Task: estimate the DFT-PBE result for AlTiP2 (space group P-4m2, #115).
Answer: Drude plasma energy ħω_p along the c axis 2.215 eV, directionally averaged resistivity–mean free path product 21.81 10⁻¹⁶ Ω m², basal-plane ρλ 20.05 10⁻¹⁶ Ω m² and c-axis resistivity–mean free path product 26.44 10⁻¹⁶ Ω m²

Task: estimate the GW (G₀W₀@PBE) result for rock-salt calcium selenide (space group Fm-3m, #225) ([110] axis strained uniaxially by -0.75%).
Answer: computed minimum direct energy gap 4.392 eV
As measured, unstrained CaSe (Fm-3m) has a smallest direct gap of 4.9 eV.

Task: estimate the DFT (LDA) result for SbVS4 (space group P3m1, #156).
Answer: net spin moment 0.2 μ_B/atom

Q: What does PBE+U give for Mn5Co2Li5O12 (space group C2, #5)?
A: The unit cell dimension a is 5.205 angstrom, the cell parameter along the b axis is 8.998 angstrom, the c-axis length is 9.865 angstrom and the cell angle beta (conventional cell) is 100.5 deg.